Simulation summary

With r2SCAN, we obtain for SrNdCu4 [C2/m] a formation energy of -0.1 eV per atom.

Calculations on PbMg4Zn14Sn3Te2O32 [C2] with HSE06 yield a volume of 11 Å³ per atom.

With r2SCAN, we obtain for ZrGa [Cmcm] a volume of 19 Å³ per atom. When ZrGa (I41/amd) is measured, the volume is 19.20 Å³/atom (diffraction).

Calculations on ScZrFe4 [F-43m] with r2SCAN yield a formation energy of -0.2 eV per atom.

With r2SCAN, we obtain for Ba2NbVRe2O14 [R3] a density of 5.59 g/cm³, an energy above competing phases of 78 meV/atom and a cohesive energy of 5.98 eV/atom.

With r2SCAN, we obtain for GeSiTeSe3 [P1] a calculated band gap of 1.4 eV.

With HSE06, we obtain for NaLiMgSiTe4 [I-4] a net magnetic moment of 0.0 μB per atom.

With the study of a defect (r²SCAN+rVV10, along one configuration coordinate), we obtain for a Rb_{Sr} center in Sr3Po2Br2 [R-3m] a room-temperature width of the acceptor's emission band of 0.37 eV and a defect's Huang-Rhys factor of 28.2.